Simulation summary

- GaCa2GeN (P21/m, #11): r2SCAN crystal density 3.63 g/cm³, formation energy ΔEcp relative to the most competing phases 159 meV atom⁻¹, cohesive energy 3.83 eV per atom, DOS at the Fermi level 0.28 per eV per atom
- ZnCu18Sr17P18 (C2, #5): HSE06 enthalpy of formation -0.87 eV per atom
- Ta8AlY7Sr16O48 (I4/m, #87): r2SCAN magnetic moment per atom 0.00 μB/atom
- Lu2PbO2(105) (I4/mmm, #139): r2SCAN specific surface energy 1.07 J/m^2
- Sr2ZnMoO6 (I4/m): DD-r2SCANH with spin-orbit coupling calculated band gap Eg 4.25 eV; vs lab value: band gap 2.7 eV (powder, diffuse reflectance)
- A15 Mo3Al (Pm-3n): r2SCAN volume per atom 15.1 Å3/atom
- In3AgAs2Te2 (P-4m2, #115): HSE06 calculated smallest direct gap 0.41 eV, calculated electronic band gap Eg with SOC included 0.24 eV
- CaPtAl (Pnma): r2SCAN volume per atom 19.9 Å3/atom; vs lab value: volume 19.82 Å³/atom (293 K, diffraction)
- Pt2NaTe3 (P-3m1, #164): r2SCAN+rVV10 volume per atom 26.3 Å3/atom
- NdCo9Ga4 (I4/mcm), (112) surface: r2SCAN specific surface energy 1.80 J/m^2
- Hg3TeSe2 (Cc, #9): r2SCAN+rVV10 volume per atom 30.8 Å3/atom
- Sc7Co2Te2 (Imm2): r2SCAN bulk modulus 74 GPa